LC-ωPBE predicts that As_Bi in Cs₂LiBi (Cmcm) (1 in every 8 substituted) has a calculated largest spacing between adjacent energy levels near the Fermi level of 5.279 eV and a calculated E_gap (HOMO-LUMO) of 5.279 eV.

In experiments on undoped Gd2O3 (Ia-3), the band gap is 5.4 eV (at an unstated temperature). r2SCAN gives F_O (6-fold site) in A-type gadolinium(III) oxide (1 in every 18 substituted) a calculated largest spacing between adjacent energy levels near the Fermi level of 3.812 eV and a calculated E_gap (HOMO-LUMO) of 0.000 eV.